| Formula | Space group | Case | Method | Remark | Result | measured |
|---|---|---|---|---|---|---|
| tetragonal Mg2HgZn2Se5 | I-4m2 | at 0.5 GPa | DFT-PBEsol | - | lowest optical phonon at the zone centre (negative if imaginary) 27.32 cm⁻¹ | - |
| monoclinic Al5N2Sb2P | Cm | - | DFT (LDA) | - | density of states within about 0.4 eV of the Fermi level 0.186 states/eV per atom | - |
| Co5Al4Si | P4/mmm | - | MACE-MPA-0 (machine-learned potential) | without LO-TO splitting | highest zone-center phonon frequency 385 cm-1 | - |
| BSiGeP | Cc | - | hybrid DFT (HSE06) | - | mean distance from Si to its 2 nearest neighbours 2.015 Å; mean distance from Ge to its 2 nearest neighbours 2.079 Å | - |
| ZrSi2C3 | I-4m2 | - | hybrid DFT (HSE06) | - | calculated smallest direct gap 1.070 eV | - |
| rhombohedral MnCo4Ga3 | R-3m | -3.6% biaxial strain in the (0001) plane | DFT (r2SCAN) | - | density of states within about 0.2 eV of the Fermi level 0.511 states/eV per atom; spin polarisation near the Fermi level 35.39 %; largest spin moment on one atom 3.208 μB; energy relative to the unstrained cell 40.13 meV/atom; mean in-plane stress, positive in tension -15.92 GPa | - |
| trigonal ZrPtSe2Te2 | P3m1 | +1.5% uniaxial strain along [11-20], other dimensions held | rVV10 | - | lowest optical phonon at the zone centre (negative if imaginary) 25.56 cm⁻¹ | - |
| cubic InAl3As4 | P-43m | -0.8% uniaxial strain along [001] | hybrid DFT (HSE06) | - | calculated smallest direct gap 2.163 eV | - |
| ZrV2GaN | Cmcm | - | r²SCAN+D3(BJ)-ATM | - | formation energy -0.84 eV/atom | - |
| trigonal SnHg5Se5Te | P3m1 | - | DFT (r2SCAN) | - | density of states within about 0.4 eV of the Fermi level 0.310 states/eV per atom | - |
| monoclinic BiSbSe2Te | Cm | - | HSE06+D3(BJ) | - | volume 28.0 Å³/atom | - |
| orthorhombic CaYZn2Ga4 | Amm2 | on the lattice of CaYAu2Ga4 | DFT-PBEsol | - | density of states within about 0.2 eV of the Fermi level 0.351 states/eV per atom | - |
| rhombohedral Pb4SnTe5 | R-3m | - | DFT (r2SCAN) | - | calculated band gap 0.86 eV | Pb0.8Sn0.2Te (alloy, Fm-3m): band gap 0.21 eV (300 K, p-type, electrolyte contact, near-surface region, capacitance-voltage extrapolation) |
| tetragonal Au2Ag2SnSb | I4mm | - | hybrid DFT (HSE06) | - | formation energy -0.04 eV/atom | - |
| L12 VPd3 | - | - | optB88-vdW | - | density of states within about 0.2 eV of the Fermi level 1.228 states/eV per atom; mean Fermi velocity 2.218 10⁵ m/s; spin polarisation near the Fermi level 86.57 %; shear modulus (Hill average) 81.31 GPa; Young's modulus (Hill average) 212.7 GPa; elastic constant C11 256.4 GPa | VPd3 (I4/mmm): shear modulus 75.5 GPa (ultrasonic sound velocities at 10 MHz) |
| Ba2La2NaAgS6 | Amm2 | - | hybrid DFT (HSE06) | - | calculated band gap 2.84 eV | - |